Computed values

| crystal | symmetry | system | method | remark | result | expt. |
|---|---|---|---|---|---|---|
| ZrSi₄GeN₈ | I4̄ | - | r2SCAN | - | a-axis length 6.753 angstrom; lattice parameter c 6.598 angstrom; volumetric mass density 4.286 g/cc; average distance from each atom to its closest neighbor 1.764 angstrom; minimum first-shell coordination distance d_min of Ge 1.902 angstrom; maximum first-shell Ge–neighbour separation r_max 1.902 angstrom | - |
| Cd₂Bi₂S₄IBr | Cm | +1.2% biaxial strain in the (001) plane | optB88-vdW | - | hole eff. mass (directional harmonic avg.) 1.302 mₑ | - |
| Mn₂FePtNi₄ intermetallic | Pmm2 | +3% biaxial strain in the (010) plane, other dimensions held | r2SCAN | - | total magnetic moment per atom 1.68 μB per atom | - |
| Rb₂WBr₆ (rubidium tungsten bromide) | Fm3̄m | - | PBEsol | - | electronic density of states near the Fermi level (within about 0.2 eV) 1.088 states/eV per atom; Hill shear modulus 7.78 GPa; VRH-averaged elastic modulus E 19.89 GPa; C11 21.90 GPa; C12 11.58 GPa; C44 10.24 GPa | - |
| InGaNSb | R3m | +2.4% biaxial strain in the (0001) plane | MACE-MPA-0 (machine-learned potential) | - | strain energy per atom 7.250 meV atom⁻¹; mean in-plane stress (negative in compression) 2.176 GPa | - |
| BaCaSn2O6 | Imm2 | - | MACE-MPA-0 (machine-learned potential) | - | lowest q = 0 optical phonon frequency ν_opt (minus sign if imaginary) -87.01 cm-1 | - |
| SnReSe₄ (tin rhenium selenide) | P3̄m1 | at 1 GPa | LDA | - | total magnetic moment per atom 0.14 μB per atom | - |
| TaNbSe8 | P422 | - | PBE | without LO-TO splitting | maximum zone-center phonon frequency (no LO-TO splitting) 253 cm-1 | - |
| Zr₃NbN₄ (zirconium niobium nitride) | Pm3̄m | - | PBE | - | electronic density of states near the Fermi level (within about 0.2 eV) 0.385 states/eV per atom | - |
| Cs₃La₃Si₂Br₄ | Cc | - | PBE+D3(BJ) | - | hole eff. mass (directional harmonic avg.) 1.953 mₑ | - |
| Ag₂B₃ (silver boride) | P6₃/mmc | - | revPBE | - | calculated energy band gap 0.00 eV | - |
| W2SeTe3 | P3m1 | at 4.5 GPa | PBE+D3(BJ) | - | atomic volume 21.5 Å³/atom | - |
| Cu₆MnV₂F₁₈ (copper manganese vanadium fluoride) | P3̄m1 | - | PBE+U | - | enthalpy of formation -2.25 eV per atom | - |
| CuAlAsBr | I2₁2₁2₁ | -1.6% biaxial strain in the (001) plane | PBE | - | a-axis length 5.813 angstrom; b-axis lattice constant 6.010 angstrom; lattice parameter c 11.59 angstrom; volumetric mass density 4.026 g/cc; average distance from each atom to its closest neighbor 2.376 angstrom; minimum first-shell coordination distance d_min of Al 2.390 angstrom | - |
| rock-salt CsH | Fm3̄m | - | HSE06@PBE | - | calculated energy band gap 3.16 eV | band gap = 4.4 eV (at zero pressure) |
| Hf₃ZrO₈ (hafnium zirconium oxide) | Amm2 | +0.8% biaxial strain in the (001) plane | PBE | - | a-axis length 3.627 angstrom; b-axis lattice constant 7.250 angstrom; lattice parameter c 10.45 angstrom; volumetric mass density 9.121 g/cc; average distance from each atom to its closest neighbor 2.074 angstrom; minimum first-shell coordination distance d_min of O 2.069 angstrom | - |
| SiGe3 | P-4m2 | +3.6% biaxial strain in the (001) plane | PBEsol | - | lowest q = 0 optical phonon frequency ν_opt (minus sign if imaginary) 83.39 cm-1 | - |
| ZnSiN₂ | P3m1 | +2.4% biaxial strain in the (0001) plane | PET-OMAD-S (machine-learned potential) | - | lowest q = 0 optical phonon frequency ν_opt (minus sign if imaginary) 167.3 cm-1 | - |
| L10 CoPt | - | - | AM05 | - | electronic density of states near the Fermi level (within about 0.2 eV) 1.115 states/eV per atom; average Fermi velocity 3.946 10⁵ m/s; near-E_F spin polarization -61.59 %; largest atomic spin magnetic moment 1.814 Bohr magnetons | ordered moment = 1.7 μB (for Co, on a powder) |
| Zn₂MoWO₈ (zinc molybdenum tungsten oxide) | I4̄ | - | PBE | - | calculated energy band gap 2.69 eV | - |
| wurtzite SiGe | - | +1.2% uniaxial strain along [11-20] | Tersoff (force field) | - | atomic volume 21.4 Å³/atom | - |
| 6H-ZnS | - | -4.5% uniaxial strain along [0001], other dimensions held | Stillinger-Weber (force field) | - | strain energy per atom 21.02 meV atom⁻¹; uniaxial stress (+ tensile, − compressive) -9.494 GPa | - |
| LiVF₃ (lithium vanadium fluoride) | R3̄ | - | WC | - | calculated energy band gap 2.08 eV | - |
| BiAlO₃ (bismuth aluminum oxide) | P6₃/mmc | on the lattice of YAlO3 | HSE06@PBE | - | calculated energy band gap 2.40 eV | - |